DFT results

Q: What does PBE give for a (0 0 1) slab of monoclinic Ni3Sn2Sb2 (C2/m, No. 12) (thickness t = 5.2 Å)?
A: The surface formation energy is 0.41 J m⁻².

Q: What does PBEsol give for a neutral F interstitial defect in hexagonal Li8TiO6 (P63cm, No. 185) (30-site supercell)?
A: The total magnetic moment per cell is 1 μ_B and the max. atomic spin moment ms is 0.430 μ_B.

Task: estimate the PBE+D3(BJ) result for a sheet of Sb2SeTe2 (R3m) (2 layers) (remark: doubtful).
Answer: ionization potential (IP) 4.43 eV

Q: What does r2SCAN+D3(BJ) give for a 2D sheet of 1T-titanium diselenide (P-3m1, No. 164) (number of layers: 2)?
A: The cleaving energy is 0.43 J m⁻².

Q: What does PBE give for a neutral N vacancy (next to 1 Ge and 2 Si) in tetragonal ordered Ge0.5Si2.5N4 (I-4, No. 82) (28-site supercell)?
A: The average outward displacement of the defect's nearest neighbors is -0.084 angstrom and the maximum host-atom displacement is 0.341 angstrom.

Q: What does LDA give for a (1 1 0) slab of zincblende cadmium sulfide (thickness t = 12.4 Å)?
A: The ionization potential (IP) is 6.17 eV.
As measured, CdS (phase not stated) has an ionisation energy of 6.7 eV (single crystal, (110) face, 1x1 surface).

Q: What does PBEsol give for a (1 1 0) slab of tetragonal HfTaC2 (P4/mmm, No. 123) (thickness t = 4.5 Å)?
A: The calculated band gap Eg is 0.00 eV.

Q: What does HSE06@PBE give for a (1 0 0) slab of rutile tin dioxide (thickness t = 7.2 Å)?
A: The electron affinity is 6.33 eV.
When SnO2 (P42/mnm) is measured, the electron affinity is 4.3 eV.

Q: What does r²SCAN give for the (001) surface of MnP-type NiSi (Pnma) (5.6 Å film)?
A: The surface formation energy is 2.00 J m⁻².

Q: What does PBE+D3(BJ) give for a 2D sheet of hexagonal gallium(II) sulfide (GaS) (P-6m2, No. 187) (number of layers: 2)?
A: The cleaving energy is 0.29 J m⁻².

Q: What does PBEsol give for a neutral Hf-on-Al antisite (site 1 of 4) in Al4HfZrC5 (R3m) (33-atom cell)?
A: The DOS within ~0.4 eV of EF is 0.139 states/eV per atom.

Q: What does PBEsol give for φ-AgIn2 (I4/mcm, No. 140)?
A: The atomic volume is 21.7 Å³ per atom.
In experiments on it, the volume is 22.17 Å³/atom (diffraction).

Task: estimate the PBE result for monoclinic ordered In0.5Ga0.5Te (P2/m, No. 10).
Answer: atomic volume 28.6 Å³ per atom

Task: estimate the r²SCAN result for 4H-germanium.
Answer: calculated band gap Eg 0.27 eV

Task: estimate the PBE result for a neutral V-on-Co antisite in V3Co (Pm-3n) (32-atom cell, Co-rich) (remark: doubtful: it includes the strain energy of another functional's geometry).
Answer: formation enthalpy 1.32 eV

Q: What does LDA give for Ga replacing Sn (next to 6 S) in trigonal ordered SnS1.5Se0.5 (P3m1, No. 156) (+1% biaxial strain in the (0001) plane, 1/8 doping)?
A: The substitution energy E_sub is 0.42 eV.

Task: estimate the PBE result for trigonal tungsten mononitride (WN) (P3m1, No. 156).
Answer: DOS within ~0.4 eV of EF 0.660 states/eV per atom

Q: What does PBE+D3(BJ) give for a 2D sheet of monoclinic TaMoS4 (Cm, No. 8) (number of layers: 2)?
A: The average nearest-neighbor distance ⟨dNN⟩ is 2.423 angstrom, the thickness between the outermost atoms is 9.055 angstrom and the average interlayer spacing is 5.915 angstrom.

Task: estimate the PBEsol result for Si replacing N in cubic Ga4PN3 (P-43m, No. 215) (substituted fraction x = 1/12) (remark: doubtful).
Answer: total magnetic moment per cell 0.259 μ_B and max. atomic spin moment ms 0.039 μ_B

Task: estimate the PBE result for rutile hafnium oxide.
Answer: atomic volume 12.5 Å³ per atom
In the lab, HfO2 (P21/c) shows a volume of 11.53 Å³/atom (diffraction).

Q: What does PBE give for a (0001) slab of hcp lutetium (thickness t = 8.0 Å) (remark: doubtful: it includes the strain energy of another functional's geometry)?
A: The surface formation energy is 1.27 J m⁻².

Q: What does WC give for a (1 1 1) slab of cubic Au3Cd (Pm-3m, No. 221) (thickness t = 4.9 Å) (remark: doubtful)?
A: The DOS within ~0.2 eV of EF is 0.533 states/eV per atom.

Task: estimate the revPBE result for Hf2NbMo3N6 (P-62m) (remark: doubtful: it includes the strain energy of another functional's geometry).
Answer: formation energy from the elements -0.71 eV/atom

Task: estimate the PBE+D3 result for a 2D sheet of monoclinic InAlS3 (Cm, No. 8) (number of layers: 1) (remark: doubtful).
Answer: ionization potential (IP) 6.50 eV